{"formula": "tetragonal zircon BiVO4", "xc": "r2SCANh", "calculated largest energy gap near the Fermi level [eV]": 3.704, "calculated electronic gap between occupied and empty levels [eV]": 3.704}
{"formula": "Sc4InGaN6", "sg": "Pm, no. 6", "xc": "r2SCAN-L", "calculated largest energy gap near the Fermi level [eV]": 1.011, "calculated electronic gap between occupied and empty levels [eV]": 1.011}
{"formula": "Ge3Si2", "sg": "C2/c, no. 15", "xc": "HSE06", "calculated largest energy gap near the Fermi level [eV]": 0.998, "calculated electronic gap between occupied and empty levels [eV]": 0.998, "observed": "Si0.4Ge0.6 (alloy, amorphous): optical gap 1.53 eV (film, hydrogenated (about 10 at.% H), E04 gap (absorption 10^4 cm-1), photothermal deflection spectroscopy)"}
{"formula": "Ba2LaNbO6", "sg": "C2/m", "case": "Cd substituting for Nb, 1 in 4", "xc": "PBEsol", "remark": "doubtful", "calculated largest energy gap near the Fermi level [eV]": 2.510}
{"formula": "ferroelectric LiNbO3", "sg": "R3c, no. 161", "case": "substitutional Si impurity at the Li site, 12.5% Si", "xc": "HSE06", "calculated largest energy gap near the Fermi level [eV]": 3.420, "calculated electronic gap between occupied and empty levels [eV]": 1.034, "total magnetic moment per cell [Bohr magnetons]": 3, "largest atomic spin magnetic moment [Bohr magnetons]": 0.427, "observed": "LiNbO3 (R3c): optical gap 3.95 eV (taking the gap as indirect, at an unstated temperature, by optical absorption, on a near-stoichiometric single crystal)"}
{"formula": "wurtzite GaN", "sg": "P63mc", "case": "Co substituting for Ga, 1 in 18", "xc": "HSE06", "remark": "doubtful", "calculated largest energy gap near the Fermi level [eV]": 1.388, "observed": "undoped GaN (wurtzite, P63mc): band gap 3.44 eV (300 K)"}
{"formula": "TlSbO3", "sg": "R-3", "xc": "BLYP", "calculated largest energy gap near the Fermi level [eV]": 2.598, "calculated electronic gap between occupied and empty levels [eV]": 2.598}
{"formula": "RbH2SeI", "sg": "Pmma, no. 51", "case": "substitutional Na impurity at the Rb site, 1 in 8", "xc": "HSE06", "calculated largest energy gap near the Fermi level [eV]": 4.479, "calculated electronic gap between occupied and empty levels [eV]": 4.479}
{"formula": "Sn2ZrF8", "sg": "C2/m, no. 12", "xc": "PBEsol", "calculated largest energy gap near the Fermi level [eV]": 3.742, "calculated electronic gap between occupied and empty levels [eV]": 3.742}
{"formula": "MgSO4", "sg": "I-4, no. 82", "case": "substitutional Se impurity at the S site, 1 in 4", "xc": "HSE06", "calculated largest energy gap near the Fermi level [eV]": 6.710, "calculated electronic gap between occupied and empty levels [eV]": 6.710}
{"formula": "orthorhombic ZnSiN2", "sg": "Pna21, no. 33", "case": "substitutional Co impurity at the Zn site, 1 in 8", "xc": "HSE06", "calculated largest energy gap near the Fermi level [eV]": 4.412, "calculated electronic gap between occupied and empty levels [eV]": 4.412, "total magnetic moment per cell [Bohr magnetons]": 3, "largest atomic spin magnetic moment [Bohr magnetons]": 2.552}
{"formula": "InGa3Se3S", "case": "substitutional Fe impurity at the Ga site (next to 1 In, 1 S and 2 Se) in a sheet, 1 in 12", "xc": "HISS", "remark": "doubtful", "calculated largest energy gap near the Fermi level [eV]": 1.626}
{"formula": "Zn5S2SeTe2", "sg": "Cm, no. 8", "xc": "HSE06", "calculated largest energy gap near the Fermi level [eV]": 2.017, "calculated electronic gap between occupied and empty levels [eV]": 2.017}
{"formula": "Ga7AlSe5S3", "sg": "P3m1", "case": "neutral S vacancy (site 2 of 3), 48-atom cell", "xc": "HISS", "calculated largest energy gap near the Fermi level [eV]": 1.103, "calculated electronic gap between occupied and empty levels [eV]": 1.103}
{"formula": "PbFCl-type CaHCl", "sg": "P4/nmm, no. 129", "xc": "HSE06", "calculated largest energy gap near the Fermi level [eV]": 4.975, "calculated electronic gap between occupied and empty levels [eV]": 4.975}
{"formula": "Gd2Ti2O7", "sg": "Fd-3m", "case": "Eu substituting for Gd, 1 in 8", "xc": "HSE06", "remark": "doubtful", "calculated largest energy gap near the Fermi level [eV]": 3.272, "observed": "undoped Gd2Ti2O7 (cubic pyrochlore, Fd-3m): band gap 3.5 eV"}
{"formula": "BaScCuSe3", "sg": "Cmcm", "case": "I substituting for Se (4-fold site), 1 in 18", "xc": "HSE06", "calculated largest energy gap near the Fermi level [eV]": 1.517, "calculated electronic gap between occupied and empty levels [eV]": 0.000}
{"formula": "CdHg2ZnTe4", "sg": "P1", "case": "neutral Te interstitial, 32-atom cell", "xc": "M06-SX", "calculated largest energy gap near the Fermi level [eV]": 0.992, "calculated electronic gap between occupied and empty levels [eV]": 0.992}
{"formula": "Na4Ag2PSb", "sg": "Amm2", "case": "Ge substituting for Sb, 1 in 4", "xc": "B1WC", "calculated largest energy gap near the Fermi level [eV]": 0.268, "calculated electronic gap between occupied and empty levels [eV]": 0.000, "total magnetic moment per cell [Bohr magnetons]": 0.996, "largest atomic spin magnetic moment [Bohr magnetons]": 0.231}
{"formula": "ThNAt", "sg": "P4/nmm, no. 129", "case": "neutral N vacancy, 24-atom cell", "xc": "HSE06+D3(BJ)", "calculated largest energy gap near the Fermi level [eV]": 1.501, "calculated electronic gap between occupied and empty levels [eV]": 0.439, "total magnetic moment per cell [Bohr magnetons]": 1, "largest atomic spin magnetic moment [Bohr magnetons]": 0.058}
{"formula": "Ge7SbSSe6Te", "sg": "P1, no. 1", "case": "far pair", "xc": "HSE06", "calculated largest energy gap near the Fermi level [eV]": 0.640, "calculated electronic gap between occupied and empty levels [eV]": 0.000}
{"formula": "CN", "sg": "Pnnm, no. 58", "xc": "vdW-DF-C09", "calculated largest energy gap near the Fermi level [eV]": 3.862, "calculated electronic gap between occupied and empty levels [eV]": 3.862}
{"formula": "Ga3VO7", "sg": "R3m", "case": "Ge substituting for Ga, 1 in 9", "xc": "HSE06", "remark": "doubtful", "calculated largest energy gap near the Fermi level [eV]": 2.573}
{"formula": "SnGe4S2Te3", "sg": "Cm, no. 8", "case": "substitutional Se impurity at the S site (3-fold site), 1 in 6", "xc": "HSEsol", "remark": "doubtful: the cells may differ in a second way, such as a distortion that only some of them made, so their differences needn't come from the stated change", "calculated largest energy gap near the Fermi level [eV]": 0.808, "calculated electronic gap between occupied and empty levels [eV]": 0.808}
{"formula": "CsCaP", "sg": "P4/nmm, no. 129", "case": "neutral P vacancy, 48-atom cell", "xc": "DD-r2SCANH", "calculated largest energy gap near the Fermi level [eV]": 1.444, "largest atomic spin magnetic moment [Bohr magnetons]": 0.027}
{"formula": "Li2TlAlSe4", "sg": "I-4, no. 82", "case": "neutral Se vacancy, 32-atom cell", "xc": "HISS", "calculated largest energy gap near the Fermi level [eV]": 2.191, "calculated electronic gap between occupied and empty levels [eV]": 2.191}
{"formula": "BeCd3Te4", "sg": "P-43m", "case": "Se substituting for Te, 1 in 16", "xc": "r²SCAN", "calculated largest energy gap near the Fermi level [eV]": 1.619, "calculated electronic gap between occupied and empty levels [eV]": 1.619}
{"formula": "SrBi2O6", "sg": "P63/mcm, no. 193", "case": "neutral O vacancy, 36-atom cell", "xc": "sX-LDA", "calculated largest energy gap near the Fermi level [eV]": 0.807, "calculated electronic gap between occupied and empty levels [eV]": 0.807, "observed": "undoped SrBi2O6 (PbSb2O6 type, P-31m): band gap 1.93 eV"}
{"formula": "SrAlVO5", "sg": "C2/c, no. 15", "case": "neutral vanadium-on-Sr antisite defect, 32-atom cell", "xc": "DD-RSH-CAM", "calculated largest energy gap near the Fermi level [eV]": 4.334, "calculated electronic gap between occupied and empty levels [eV]": 4.334, "total magnetic moment per cell [Bohr magnetons]": 3, "largest atomic spin magnetic moment [Bohr magnetons]": 2.384}
{"formula": "Hf4ZrS8Te2", "case": "nanosheet", "xc": "HSE06", "calculated largest energy gap near the Fermi level [eV]": 0.711, "calculated electronic gap between occupied and empty levels [eV]": 0.711}
{"formula": "CrVO4-type TlPO4", "xc": "PBEsol", "calculated largest energy gap near the Fermi level [eV]": 0.884, "calculated electronic gap between occupied and empty levels [eV]": 0.884}
{"formula": "Mg2C3", "sg": "C2/m, no. 12", "case": "substitutional Pb impurity at the Mg site, 4.17% Pb", "xc": "HSE12", "calculated largest energy gap near the Fermi level [eV]": 2.385, "calculated electronic gap between occupied and empty levels [eV]": 2.385}